First-principles data

HSE predicts that neutral molybdenum on the lanthanum site (MoLa) in La2MoO6 in P21/c, monoclinic (36-atom supercell) has a computed widest gap near the Fermi level of 1.763 eV, a computed gap between filled and empty levels of 1.671 eV and a net spin moment of the cell of 3 μB. Experiment gives undoped La2MoO6 (I-42m) a band gap of 3.65 eV (powder, absorption edge from reflection spectrum).
GGA-PBEsol predicts that a (100)-oriented surface of CaRuNiSi2 in I-4m2, tetragonal (film thickness 4.0 Å) has a work function of 4.3 eV.
HSE predicts that MgGa2Se3Te in C2, monoclinic has a lattice constant a of 8.235 Å, a lattice constant b of 11.08 Å, a lattice constant c of 8.408 Å, a density of 4.576 g/cm³, a mean distance to the nearest neighbour of 2.478 Å and a β of the conventional cell of 90.92 °.
AM05 predicts that ruthenium at the niobium position (RuNb) in Nb3S4 in P63/m, hexagonal (1 in every 12 substituted) has a density of states within about 0.4 eV of the Fermi level of 0.408 states/eV per atom.